First-principles data

Task: estimate the r2SCAN result for cubic Cs₂HgSe (Fm-3m, No. 225).
Answer: K_0 16 GPa

Q: What does GFN1-xTB (tight binding) give for a two-dimensional structure of ZrSSe (biaxial in-plane strain ε = -1.6%) (remark: doubtful)?
A: The average electron effective mass is 0.99 m₀.

Q: What does PBE give for monoclinic RuPtAg₂Al₈ (C2, No. 5)?
A: The enthalpy of formation is -0.2 eV per atom.

Q: What does HSE06@PBE give for wurtzite MgO (+2.4% strain along the [0001] axis, no transverse cell relaxation)?
A: The calculated smallest valence-to-conduction band gap at the same k-point is 5.018 eV.
Measurements on unstrained MgO (Fm-3m) find a band gap of 7.7 eV (approximate).

Q: What does LDA give for monoclinic RuCo₂NiSi₈ (C2/m, No. 12) (remark: doubtful: it includes the strain energy of another functional's geometry)?
A: The enthalpy of formation is -0.5 eV per atom.

Task: estimate the PBE result for orthorhombic FeCoNi₂B₄ (Pmm2, No. 25) (Pmm2 ordering, 60% unlike pairs).
Answer: lattice parameter a 2.916 Å, b-axis lattice constant 2.998 Å, unit cell dimension c 7.307 Å, theoretical density 7.161 g cm⁻³ and mean distance to the closest neighbouring atom 1.955 Å

Task: estimate the PBEsol result for orthorhombic HfWTi₂O₈ (Pmmm, No. 47) (+1.6% equibiaxial strain in (001)).
Answer: d_max from W to its first coordination shell 2.004 Å and strain component in the direction normal to (001) -0.741 %

Q: What does PBEsol give for rhombohedral Mn₂TeSe (R-3m, No. 166)?
A: The lattice parameter a is 3.858 Å, the unit cell dimension c is 18.96 Å, the theoretical density is 6.449 g cm⁻³ and the mean distance to the closest neighbouring atom is 2.683 Å.

Q: What does PBEsol give for orthorhombic ScMnNi₂P₂ (Pmn2₁, No. 31) (under biaxial strain of +3% in the (001) plane, other dimensions fixed)?
A: The mean distance to the closest neighbouring atom is 2.373 Å, the smallest first-neighbour distance of scandium is 2.576 Å and the d_max from Sc to its first coordination shell is 2.911 Å.

Task: estimate the r2SCAN result for InGaAlN3 (Cm).
Answer: calculated band gap 1.7 eV

Q: What does PBE give for tetragonal TiHfCN (P4/mmm, No. 123) (+1.5% equibiaxial strain in (001))?
A: The min. optical phonon freq. at Γ (imag. as negative) is 212.4 cm-1.

Q: What does r2SCAN give for tetragonal SrSnTi₂Se₆ (P4/mmm, No. 123) (remark: doubtful)?
A: The near-Fermi-level density of states (DOS, window half-width ≈ 0.2 eV) is 0.318 states/eV per atom.

Q: What does WC give for a two-dimensional structure of BiSbGa₂Te₆ (biaxial in-plane strain ε = +3%) (remark: doubtful)?
A: The ionization potential is 5.2 eV.

Q: What does LDA give for L21 TiNi₂In (+1.5% equibiaxial strain in (001))?
A: The near-Fermi-level density of states (DOS, window half-width ≈ 0.2 eV) is 0.843 states/eV per atom, the average band velocity magnitude at E_F is 2.735 10⁵ m/s, the E(ε) − E(0) is 2.891 meV atom⁻¹ and the average in-plane stress (tensile positive) is 2.287 GPa.

Q: What does PBE give for rhombohedral ScAlO₃ (R3c, No. 161) (+3% equibiaxial strain in (0001))?
A: The volume is 10 Å3/atom.
Experimentally, unstrained ScAlO3 (Pnma) has a volume of 9.30 Å³/atom (293 K, diffraction).

Task: estimate the GLLB-SC result for orthorhombic BaGe₆N₈ (Imm2, No. 44).
Answer: average electron effective mass 0.57 m₀

Q: What does PBEsol give for GaAl2AsSb2 (Imm2) (at 1.5 GPa)?
A: The min. optical phonon freq. at Γ (imag. as negative) is 57.81 cm-1.

Q: What does PBEsol give for cubic BaTeO₄ (F-43m, No. 216)?
A: The average electron effective mass is 0.35 m₀.

Task: estimate the LDA result for monoclinic CoNi₃Ge₄ (Pm, No. 6) (uniaxial [001] strain of -2%).
Answer: near-Fermi-level density of states (DOS, window half-width ≈ 0.2 eV) 0.338 states/eV per atom

Q: What does revPBE give for V3CrO8 (Cmmm) (+1.5% biaxial strain in the (001) plane, other dimensions held)?
A: The calculated band gap is 0.0 eV.

Task: estimate the PBEsol result for Ca2ZnO3 (Immm) (+3.6% biaxial strain in the (001) plane).
Answer: E(ε) − E(0) 24.77 meV atom⁻¹ and average in-plane stress (tensile positive) 8.532 GPa

Task: estimate the PBE+U result for La2CuTiO6 (P4/mmm) (at 6 GPa).
Answer: near-Fermi-level density of states (DOS, window half-width ≈ 0.2 eV) 0.117 states/eV per atom

Q: What does optB88-vdW give for monoclinic Re₂V₂S₇Se (Pm, No. 6) (remark: doubtful: it includes the strain energy of another functional's geometry)?
A: The enthalpy of formation is -0.8 eV per atom.

Task: estimate the PBE result for Cs2YAgF6 (Fm-3m) (+4.5% biaxial strain in the (110) plane).
Answer: average electron effective mass 0.59 m₀